Calculated properties

orthorhombic ordered CdSe0.5Te0.5 [Pmc21] / SCAN0 / calculated energy gap: 2.36 eV
monoclinic PtS4Se2V2 [C2/m] / HSE06+D3(BJ) / calculated energy gap: 0.00 eV
orthorhombic AuTa [Cmme] / SCAN+rVV10 / calculated energy gap: 0.00 eV
orthorhombic CaSe3Sn2 [Immm], strained +1.5% in shear between [001] and [010] / DD-RSH-CAM / calculated energy gap: 0.65 eV
rhombohedral ordered LiMg0.5Zn0.5H3 [R3], at 3 GPa / GW (G0W0@PBE) / calculated energy gap: 4.21 eV
orthorhombic ordered CsK0.5Rb0.5Se0.25S0.75 [Fmm2] / hybrid DFT (HSE06) / calculated energy gap: 2.75 eV
trigonal Au9NbV2 [P-3m1] / PBEsol+DMFT / calculated energy gap: 0.00 eV
cubic GaIr2Sc [Fm-3m], under biaxial strain of +2% in the (110) plane / hybrid DFT (HSE06) / calculated energy gap: 0.00 eV
orthorhombic ordered AlAs0.8Sb0.2 [Imm2] / HISS / calculated energy gap: 1.76 eV
trigonal Cu2Zn3 [P-3m1] / HSE03 / calculated energy gap: 0.00 eV
tetragonal ordered GaP0.2As0.8 [I-4m2] / GW (G0W0@r2SCAN) / calculated energy gap: 1.74 eV [expt.: GaP0.2As0.8 (alloy, F-43m): band gap 1.62 eV (300 K)]
rhombohedral CsTe2Y [R3m] / hybrid DFT (HSE06) / calculated energy gap: 2.12 eV
tetragonal BRh [I4/mmm] / HISS+SOC / calculated energy gap: 0.00 eV
monoclinic AsMgSbZn2 [C2/m] / hybrid DFT (HSE06) / calculated energy gap: 0.00 eV
rhombohedral Ga2SbSe [R-3m] / mBEEF / calculated energy gap: 0.00 eV
monoclinic CaCdS3Sr [C2/c], at the lattice parameters of SrCaMgS3 / DFT (PBEsol) / calculated energy gap: 2.26 eV